Simulation summary

ZrNb2VN4 in P2/m, spins ferromagnetic | DFT (r2SCAN) | ΔEf -1.39 eV/atom
HfZrCuAgSn₄ in Pmm2 | MACE-MPA-0 (machine-learned potential) | ΔEf -0.24 eV/atom
cobalt zinc silicide (Co₃Zn₂Si) in P-3m1 | DFT (PBEsol) | ΔEf -0.31 eV/atom
Co-Ni-Rh-Al compound CoNi₂Rh₃Al₆ in Pm | DFT (PBEsol) | ΔEf -0.84 eV/atom
niobium tungsten rhenium telluride (NbWRe₂Te₈) in Pmm2 | PET-OMat-S (machine-learned potential) (remark: doubtful: it includes the strain energy of another functional's geometry) | ΔEf -0.08 eV/atom
rubidium lithium tungsten oxide (RbLiWO₄) in P6₃ | WC (remark: doubtful: it includes the strain energy of another functional's geometry) | ΔEf -2.26 eV/atom
Sc-Co compound ScCo₅ in P6/mmm | MACE-MPA-0 (machine-learned potential) | ΔEf -0.11 eV/atom
ruthenium germanide (RuGe₂) in I4/mcm | DFT (PBEsol) | ΔEf -0.20 eV/atom
KScC₂O₆ in R-3 | MACE-MPA-0+D3(BJ) (machine-learned potential) | ΔEf -2.32 eV/atom
scandium copper hafnium nitride (ScCuHf₂N₄) in Cmcm | PET-OMat-S (machine-learned potential) | ΔEf -1.32 eV/atom
iridium nickel germanide (Ir₃NiGe₄) in Pm | MACE-MPA-0 (machine-learned potential) | ΔEf -0.33 eV/atom
nickel antimonide (Ni₃Sb) in Pm-3m | MS-PBEl | ΔEf -0.16 eV/atom; vs experiment: Ni3Sb (δ, Pmmn): formation enthalpy -75.3 kJ/mol
Y2Cu2O5 in P42/m | DFT (r2SCAN) | ΔEf -2.42 eV/atom; vs experiment: Y2Cu2O5 (Pna21): formation enthalpy -2210 kJ/mol (powder, 298.15 K)
nickel germanide (Ni₃Ge) in Fm-3m | DFT (PBEsol) | ΔEf -0.27 eV/atom; vs experiment: Ni3Ge (Pm-3m): formation enthalpy -117 kJ/mol
Ir-Al-In compound Ir₂AlIn in P-3m1 | DFT (r2SCAN) | ΔEf -0.54 eV/atom
Ti15Cd6Bi2As in Fmmm | rev-vdW-DF2 (remark: doubtful: it includes the strain energy of another functional's geometry) | ΔEf -0.10 eV/atom
Nb-Mo-Co-Cu compound Nb₃MoCo₂Cu₂ in P4mm | DFT-LDA (remark: doubtful: it includes the strain energy of another functional's geometry) | ΔEf 0.11 eV/atom
Pd-Cu-Sn compound Pd₂CuSn in Pmmn | DFT (PBEsol) | ΔEf -0.43 eV/atom
lead magnesium sulfide (Pb₃MgS₄) in Cmmm | DFT (PBEsol) | ΔEf -0.72 eV/atom
Cu2HgSiSeTe3 in Cm | hybrid DFT (HSE06) (remark: doubtful: it includes the strain energy of another functional's geometry) | ΔEf -0.27 eV/atom
Mn-Al-Sn compound MnAl₂Sn in P6₃/mmc | r2SCAN-L (remark: doubtful: it includes the strain energy of another functional's geometry) | ΔEf 0.10 eV/atom
Sr-Ag-Ga compound SrAg₃Ga₂ in P6/mmm | AM05 | ΔEf -0.27 eV/atom
Ga₂B₂NP₃ in P3m1 | PET-OMat-S (machine-learned potential) | ΔEf 0.18 eV/atom
magnesium zinc selenide (MgZn₅Se₆) in P-62m | PET-OMat-S (machine-learned potential) | ΔEf -0.63 eV/atom
CrHf2NbN4 in I-4m2 | TM (remark: doubtful: it includes the strain energy of another functional's geometry) | ΔEf -1.36 eV/atom
Al2GeSe in I-42d | DFT (PBEsol) | ΔEf -0.31 eV/atom
Mg₂SiO₄ in Cmc2₁ | hybrid DFT (HSE06) | ΔEf -2.77 eV/atom; vs experiment: Mg2SiO4 (forsterite, Pnma): formation enthalpy -2176.9 kJ/mol (298 K)
mercury lead fluoride (HgPbF₆) in P-3 | DFT (PBEsol) | ΔEf -1.64 eV/atom
hafnium zirconium platinum selenide (HfZrPtSe₆) in Cm | r2SCAN+rVV10 | ΔEf -1.14 eV/atom
Mo2NbW5 in Cmmm | DFT (r2SCAN) | ΔEf -0.03 eV/atom
Ca₃BiClBr₂ in P4/mmm | DFT (PBEsol) | ΔEf -1.76 eV/atom
Ti-Ni-Al-Ga compound Ti₂Ni₄AlGa in P4/mmm | DFT (r2SCAN) | ΔEf -0.45 eV/atom